Simulation summary

1. LaSO (Cmce), biaxial ε$_{∥}$ = -0.75%, (001) plane: DFT (r2SCAN) V/N 19 Å³ per atom; vs measured: unstrained LaSO (Cmce): volume 19.43 Å³/atom (diffraction)
2. PbBi$_{2}$RuO$_{6}$ (Pmm2), under 8 GPa: DFT (PBEsol) V/N 14 Å³ per atom
3. Ag$_{2}$PbSnO$_{4}$ (P-3m1), under 4 GPa: MACE-MPA-0 (machine-learned potential) V/N 16 Å³ per atom
4. γ′-Ni$_{3}$Al, under 16 GPa: PET-OMat-S (machine-learned potential) V/N 10 Å³ per atom
5. SnWO5 (Pmn21), +1.6% uniaxial strain along [001]: DFT (PBE) V/N 15 Å³ per atom
6. Li2SrSnS4 (I-42m): DFT (r2SCAN) V/N 22 Å³ per atom; vs measured: volume 21.94 Å³/atom (296 K, diffraction)
7. TiPd2NiSi4 (Pm): DFT (PBEsol) V/N 14 Å³ per atom
8. TiGeC2 (P63mc): DFT (PBEsol) V/N 12 Å³ per atom
9. ordered WS₀.₅Se₀.₅Te (P3m1): r2SCAN+rVV10 V/N 22 Å³ per atom
10. IrCo$_{2}$ (P3m1), under uniaxial strain of -0.5% in the [1-100] direction: MACE-MPA-0 (machine-learned potential) V/N 12 Å³ per atom
11. InGaSe3 (R32): MACE-MPA-0 (machine-learned potential) V/N 24 Å³ per atom
12. CrTaO$_{4}$ (I4$_{1}$md), biaxial ε$_{∥}$ = +2%, (001) plane: SevenNet-0 (machine-learned potential) V/N 12 Å³ per atom
13. YNiAl (P-62m): LAK V/N 19 Å³ per atom
14. CoIrPAs (Pmm2): DFT (r2SCAN) V/N 14 Å³ per atom
15. AgAuNi$_{4}$Sn$_{4}$ (Pm), under uniaxial strain of -2.4% in the [010] direction: SevenNet-l3i5 (machine-learned potential) V/N 17 Å³ per atom
16. moganite (SiO2) (C2/c): DFT (r2SCAN) V/N 13 Å³ per atom; vs measured: volume 12.67 Å³/atom (298 K, diffraction)